Computed values

Crystal	Symmetry	Case	Method	Remark	Result	lab value
In$_{6}$NP$_{2}$As$_{3}$	P3m1, no. 156	-	r2SCAN	without LO-TO splitting	highest Γ-point phonon frequency 501 cm⁻¹	-
Sn3PbS3Se	Cm	-	r2SCAN	-	formation energy from the elements -0.48 eV atom⁻¹	-
K2TiF6	Fm-3m	-	r2SCAN	-	cell volume per atom 15.5 Å³ per atom	K2TiF6 (P-3m1): volume = 14.63 Å³/atom (diffraction)
SrMgAuSiGe	C222$_{1}$, no. 20	-	PBEsol	-	bulk elastic modulus 69 GPa	-
V$_{4}$Cr	R-3m, no. 166	[11-20]–[0001] shear strain: +1.5%	r2SCAN	without LO-TO splitting	highest Γ-point phonon frequency 279 cm⁻¹	-
In6Al2P5As3	Cm	-	r²SCAN+SOC	-	hole effective mass m$_{h}$* harmonically averaged over directions 0.186 mₑ	-
PdPtAl$_{4}$	P4/mmm, no. 123	-	PET-OMAD-S (machine-learned potential)	-	bulk elastic modulus 127 GPa	-
Pb2Zn2S3Se	P3m1	-	SCAN	-	cell volume per atom 26.8 Å³ per atom	-
InBPSb	R3m, no. 160	-	PBEsol	-	formation energy from the elements 0.21 eV atom⁻¹	-
Cu2Se	Pn-3m	-	HSE06	-	highest Gamma-point phonon wavenumber of the calculated cell 320.3 cm⁻¹	-
KPO$_{3}$	R3m, no. 160	-	PBEsol	-	formation energy from the elements -2.01 eV atom⁻¹	KPO3 (monoclinic, P21/c): formation enthalpy = -1246 kJ/mol
Na4ZnAs2	R-3m	-	TASK	-	calculated minimum direct band gap 2.362 eV	-
Rb$_{2}$SeBr$_{6}$	Fm-3m, no. 225	constrained to the Rb$_{2}$SeCl$_{6}$ lattice	HSEsol	-	calculated E$_{g}$ 2.21 eV	-
Cs$_{2}$Na$_{2}$TiTe$_{4}$	C222, no. 21	-	HSE06	doubtful	average electron effective mass 2.32 mₑ	-
LaPtGe2Si	I4mm	-	MACE-MPA-0 (machine-learned potential)	-	formation energy from the elements -0.80 eV atom⁻¹	-
Ge$_{5}$C$_{3}$	P-4m2, no. 115	-	PBEsol	-	near-Fermi-level density of states (DOS, window half-width ≈ 0.2 eV) 0.247 states/eV per atom	-
γ-InSe	R3m	-	LDA	-	cell volume per atom 27.9 Å³ per atom	-
Pb2CdSn2S5	R-3m	-	PBEsol	without LO-TO splitting	highest Γ-point phonon frequency 238 cm⁻¹	-
Ba2ScTaO6	I4/mmm	on the lattice of Ba2YTaO6	mBJ	-	calculated E$_{g}$ 4.05 eV	unstrained Ba2ScTaO6 (Fm-3m): band gap = 4.66 eV (powder, diffuse reflectance)
LaRu$_{2}$SiP	I4mm, no. 107	-	r2SCAN	-	out-of-plane (c-axis) ρλ product 10.09 10⁻¹⁶ Ω m²	-
AgAuIn$_{2}$Bi$_{2}$	F222, no. 22	-	HSE06	doubtful: it relaxed to a cell whose proportions differ from the given one's by over 8%; without LO-TO splitting	highest Γ-point phonon frequency 142 cm⁻¹	-
HfSn3O8	C2/m	-	HSE06	-	calculated E$_{g}$ 3.76 eV	-
Cu2CdTiS2Se2	Fmm2	-	SevenNet-l3i5 (machine-learned potential)	-	cell volume per atom 22.4 Å³ per atom	-
SrZn2CdGa	I4mm	-	HSEsol	-	near-Fermi-level density of states (DOS, window half-width ≈ 0.2 eV) 0.350 states/eV per atom	-